We ran PBEsol on a neutral missing magnesium atom (site 1 of 2) in Zn<sub>2</sub>MgO<sub>3</sub> [R3, #146] (24-site supercell) (remark: doubtful: the moment doesn't fit the electron count, so bands are partly filled on this k-mesh) and found that its calculated max. energy gap near E<sub>F</sub> is 1.505 eV and its calculated highest occupied to lowest unoccupied eigenvalue gap is 0.000 eV. Measurements on Zn2MgO3 (alloy, P63mc) find a band gap of 3.99 eV (film, optical transmission).
When SnGe2SiO8 [C2] is calculated with HSE06@PBE, the calculated max. energy gap near E<sub>F</sub> is 4.754 eV and the calculated highest occupied to lowest unoccupied eigenvalue gap is 4.754 eV.
We ran r2SCAN on yttrium monoaluminate [R-3c, #167] and found that its calculated max. energy gap near E<sub>F</sub> is 5.668 eV and its calculated highest occupied to lowest unoccupied eigenvalue gap is 5.668 eV.
We ran r2SCAN on Ba substituting for Cs in cubic perovskite CsCdF3 [Pm-3m] (1 in 8) and found that its calculated max. energy gap near E<sub>F</sub> is 4.002 eV and its calculated highest occupied to lowest unoccupied eigenvalue gap is 0.000 eV.
When an indium dopant on a molybdenum site in MoWS<sub>4</sub> [P-6m2, #187] (doped at 1 in 4, biaxially strained by -3% in the (0001) plane) is calculated with GFN1-xTB (tight binding), the calculated max. energy gap near E<sub>F</sub> is 0.877 eV and the calculated highest occupied to lowest unoccupied eigenvalue gap is 0.000 eV. Measurements on undoped MoWS4 (alloy, P63/mmc) find a band gap of 1.4 eV (photoluminescence at ambient conditions).
We ran PBE on Cd substituting for Ga in ScGaN2 [R-3m] (1 in 7) and found that its calculated max. energy gap near E<sub>F</sub> is 1.609 eV and its calculated highest occupied to lowest unoccupied eigenvalue gap is 0.000 eV.
We ran r2SCAN+D3(BJ) on a strontium dopant on a barium site in fluorite-type barium difluoride (1-in-8 replacement) and found that its calculated max. energy gap near E<sub>F</sub> is 7.184 eV and its calculated highest occupied to lowest unoccupied eigenvalue gap is 7.184 eV. Experiment gives undoped BaF2 (Fm-3m) a band gap of 10.5 eV.
We ran PBE+D3 on a neutral missing indium atom (site 2 of 4) in In<sub>4</sub>Se<sub>3</sub>S [P3m1, #156] (32-site supercell) (remark: doubtful: the moment doesn't fit the electron count, so bands are partly filled on this k-mesh) and found that its calculated max. energy gap near E<sub>F</sub> is 0.216 eV and its calculated highest occupied to lowest unoccupied eigenvalue gap is 0.000 eV.